crystal & symmetry & experiment & functional & elastic constant C33 [GPa] & elastic constant C44 [GPa] & elastic constant C66 [GPa] \\
\hline
RTP (rubidium titanyl phosphate) & - & - & r2SCAN0 & 183 & 61.8 & 51.9 \\
palmierite-type strontium phosphate & - & - & optB86b-vdW & 202 & 47.1 & 47.1 \\
hexagonal diiron phosphide & - & - & PBEsol & 397 & 147 & 99.6 \\
indium nitride & - & InN (P63mc): C33 265 GPa (film, grazing-incidence inelastic x-ray scattering), C44 55 GPa (film, grazing-incidence inelastic x-ray scattering), C66 58 GPa (film, grazing-incidence inelastic x-ray scattering) & vdW-DF2 & 186 & 44.2 & 51.5 \\
RuO2 & Pa-3 & C44 144 GPa (cubic Pa-3, Brillouin scattering) & HSEsol & 484 & 199 & 199 \\
MgCu2-type Al2Gd & - & C44 64.61 GPa (4 K, measured elastic constants) & r2SCAN+rVV10 & 181 & 68.0 & 68.0 \\
CuSiO3·H2O & R-3 & - & PBE0 & 177 & 45.6 & 43.7 \\
bismuth-I & - & C33 38.2 GPa (single crystal, 295 K), C44 11.23 GPa (single crystal, 295 K), C66 19.41 GPa (290 K, ultrasonic pulse echo) & revPBE+D3 & 50.0 & 24.7 & 31.3 \\
chalcopyrite CuGaSe2 & I-42d & - & r2SCAN+rVV10 & 99.6 & 44.1 & 44.6 \\
cubic cesium silver bismuth bromide & - & C44 8.56 GPa (single crystal, inelastic X-ray scattering) & optB88-vdW & 44.8 & 7.5 & 7.5 \\
zircon-type lutetium phosphate & - & C33 382 GPa (Brillouin scattering), C44 84.6 GPa (Brillouin scattering), C66 21.7 GPa (Brillouin scattering) & PBE+D3 & 369 & 80.6 & 21.8 \\
ZrB12 & Fm-3m & C44 265 GPa (low-temperature measurement) & r2SCAN+D3 & 457 & 273 & 273 \\
siderite (iron carbonate) & - & C33 125 GPa (by Brillouin spectroscopy), C44 41 GPa (by Brillouin spectroscopy), C66 59 GPa (give or take 3, by Brillouin spectroscopy) & r2SCAN0 & 152 & 41.9 & 56.5 \\
rock-salt KCl & Fm-3m & C44 6.31 GPa (cubic, single crystal, 298 K) & r2SCAN0 & 45.3 & 6.7 & 6.7 \\
barium & Im-3m & C44 9.5 GPa (single crystal) & r2SCANh & 12.4 & 9.4 & 9.4 \\
L12 AlZr3 & - & - & RPBE & 142 & 71.5 & 71.5 \\
thallium arsenic selenide & R3m & C33 37.2 GPa (acoustic velocity), C44 8.15 GPa (acoustic velocity) & SCAN & 26.1 & 6.5 & 5.4 \\
silver & - & C44 45.3 GPa (single crystal, 298 K) & MS2 & 144 & 55.3 & 55.3 \\
samarium aluminate perovskite & - & - & revTPSS & 389 & 143 & 132 \\
delta-aluminum oxyhydroxide & Pmn21 & - & revPBE+D3 & 350 & 175 & 127 \\
beryllium carbide & Fm-3m & - & MS2 & 601 & 212 & 212 \\
2H-molybdenum diselenide & - & C33 54.9 GPa (femtosecond pump-probe), C44 17.75 GPa (Raman spectroscopy), C66 71 GPa (single crystal, micro-Brillouin light scattering) & r2SCAN+D3 & 52.2 & 16.5 & 70.3 \\
cubic barium titanate & - & C44 108 GPa (cubic, single crystal, paraelectric phase) & HSE06+D3 & 350 & 144 & 144 \\
wurtzite zinc sulfide & - & C33 140.8 GPa, C44 28.6 GPa, C66 32.4 GPa & optB88-vdW & 139 & 26.7 & 31.1 \\